Computed values

DFT (LDA) run on zinc-blende InSb (F-43m) (remark: without LO-TO splitting) finished: highest phonon wavenumber at q = 0 (without LO–TO splitting) = 180 cm⁻¹; vs experiment: highest zone-centre phonon = 180 cm⁻¹ (zinc blende, Raman spectroscopy)
PET-OMat-S+D3(BJ) (machine-learned potential) run on Al₂AsSb (R3m) (remark: without LO-TO splitting) finished: highest phonon wavenumber at q = 0 (without LO–TO splitting) = 364 cm⁻¹
SevenNet-l3i5 (machine-learned potential) run on Lu₃In₂As₅ (C2/m) (remark: without LO-TO splitting) finished: highest phonon wavenumber at q = 0 (without LO–TO splitting) = 171 cm⁻¹
DFT-PBEsol run on NaBiSe₂ (R3̄m) (remark: without LO-TO splitting) finished: highest phonon wavenumber at q = 0 (without LO–TO splitting) = 167 cm⁻¹
SevenNet-l3i5 (machine-learned potential) run on Cd₂SnGeO₆ (R3) (remark: without LO-TO splitting) finished: highest phonon wavenumber at q = 0 (without LO–TO splitting) = 668 cm⁻¹
DFT-r2SCAN run on CdZnSeTe (P3m1) (remark: without LO-TO splitting) finished: highest phonon wavenumber at q = 0 (without LO–TO splitting) = 183 cm⁻¹
SevenNet-0 (machine-learned potential) run on MgHfB4 (Pmmm) (remark: without LO-TO splitting) finished: highest phonon wavenumber at q = 0 (without LO–TO splitting) = 725 cm⁻¹
PET-OMat-S+D3(BJ) (machine-learned potential) run on ScCl3 (R-3), +4.5% biaxial strain in the (0001) plane, other dimensions held (remark: without LO-TO splitting) finished: highest phonon wavenumber at q = 0 (without LO–TO splitting) = 326 cm⁻¹
rev-vdW-DF2 run on 2H-tungsten ditelluride (remark: without LO-TO splitting) finished: highest phonon wavenumber at q = 0 (without LO–TO splitting) = 235 cm⁻¹
WC run on silver bismuth sulfide (AgBiS₂) (R3̄m), +3.6% axial strain in the [112̄0] direction (remark: without LO-TO splitting) finished: highest phonon wavenumber at q = 0 (without LO–TO splitting) = 254 cm⁻¹
PET-OMat-S (machine-learned potential) run on NiCoAl5 (R3m) (remark: without LO-TO splitting) finished: highest phonon wavenumber at q = 0 (without LO–TO splitting) = 343 cm⁻¹
PET-MAD-S 1.6+D3(BJ) (machine-learned potential) run on Sb2SeTe2, sheet, +2% biaxial strain in its plane (remark: without LO-TO splitting) finished: highest phonon wavenumber at q = 0 (without LO–TO splitting) = 186 cm⁻¹
DFT-PBE run on BaCaF₄ (P4/mmm), constrained to the BaSrF₄ lattice (remark: without LO-TO splitting) finished: highest phonon wavenumber at q = 0 (without LO–TO splitting) = 320 cm⁻¹
CHGNet 0.3.0 (machine-learned potential) run on Al₃PAs₂ (Imm2) (remark: without LO-TO splitting) finished: highest phonon wavenumber at q = 0 (without LO–TO splitting) = 317 cm⁻¹
PBE+D3(BJ) run on Al4P3As (Amm2) (remark: without LO-TO splitting) finished: highest phonon wavenumber at q = 0 (without LO–TO splitting) = 438 cm⁻¹
bond-order (force field) run on zinc telluride (ZnTe) (P6₄22), under biaxial strain of +1.5% in the (0001) plane (remark: doubtful: it relaxed to a cell whose proportions differ from the given one's by over 8%; without LO-TO splitting) finished: highest phonon wavenumber at q = 0 (without LO–TO splitting) = 249 cm⁻¹; vs experiment: unstrained ZnTe (zinc blende, F-43m): highest zone-centre phonon = 177 cm⁻¹ (single crystal, 300 K, off-resonance Raman)
PET-OMat-S (machine-learned potential) run on B2 WMo (Pm-3m) (remark: without LO-TO splitting) finished: highest phonon wavenumber at q = 0 (without LO–TO splitting) = 176 cm⁻¹
MACE-MPA-0 (machine-learned potential) run on VMo₂N₃ (P6̄m2) (remark: without LO-TO splitting) finished: highest phonon wavenumber at q = 0 (without LO–TO splitting) = 633 cm⁻¹
SevenNet-0 (machine-learned potential) run on InCuO (Cmme) (remark: without LO-TO splitting) finished: highest phonon wavenumber at q = 0 (without LO–TO splitting) = 662 cm⁻¹
r2SCAN+rVV10 run on In₂AlP₃ (P3m1), constrained to the In₂AlAs₃ lattice (remark: without LO-TO splitting) finished: highest phonon wavenumber at q = 0 (without LO–TO splitting) = 389 cm⁻¹
PET-MAD-S 1.6 (machine-learned potential) run on YPdCd (F4̄3m) (remark: without LO-TO splitting) finished: highest phonon wavenumber at q = 0 (without LO–TO splitting) = 145 cm⁻¹
SevenNet-0+D3(BJ) (machine-learned potential) run on MgHg₃O₄ (Pm) (remark: without LO-TO splitting) finished: highest phonon wavenumber at q = 0 (without LO–TO splitting) = 501 cm⁻¹
DFT-PBEsol run on Al2CS (R3m) (remark: without LO-TO splitting) finished: highest phonon wavenumber at q = 0 (without LO–TO splitting) = 727 cm⁻¹
DFT-PBE run on Li₂NbBiO₆ (R3̄) (remark: without LO-TO splitting) finished: highest phonon wavenumber at q = 0 (without LO–TO splitting) = 721 cm⁻¹
DFT (LDA) run on B2NP (P-6m2) (remark: without LO-TO splitting) finished: highest phonon wavenumber at q = 0 (without LO–TO splitting) = 1368 cm⁻¹
DFT (LDA) run on ZrHf3O8 (P2/m), on the lattice of ZrTi3O8 (remark: without LO-TO splitting) finished: highest phonon wavenumber at q = 0 (without LO–TO splitting) = 899 cm⁻¹
DFT-PBE run on rutile zinc fluoride (remark: without LO-TO splitting) finished: highest phonon wavenumber at q = 0 (without LO–TO splitting) = 480 cm⁻¹; vs experiment: highest zone-centre phonon = 522 cm⁻¹ (polarized Raman scattering at room temperature)
DFT (LDA) run on Si₂CGe (P3m1) (remark: without LO-TO splitting) finished: highest phonon wavenumber at q = 0 (without LO–TO splitting) = 720 cm⁻¹
vdW-DF-C09 run on mercuric chloride (HgCl₂) (R3̄m) (remark: without LO-TO splitting) finished: highest phonon wavenumber at q = 0 (without LO–TO splitting) = 230 cm⁻¹
PET-OMAD-S (machine-learned potential) run on YScAl₂As₄ (R3̄m) (remark: without LO-TO splitting) finished: highest phonon wavenumber at q = 0 (without LO–TO splitting) = 291 cm⁻¹
PET-OMat-S (machine-learned potential) run on YInN₂ (P4/mmm) (remark: without LO-TO splitting) finished: highest phonon wavenumber at q = 0 (without LO–TO splitting) = 454 cm⁻¹
DFT-r2SCAN run on KLuS2 (R-3m), at 2 GPa (remark: without LO-TO splitting) finished: highest phonon wavenumber at q = 0 (without LO–TO splitting) = 296 cm⁻¹; vs experiment: KLuS2 (R-3m) at ambient pressure: highest zone-centre phonon = 287 cm⁻¹ (single crystal, 300 K, Raman)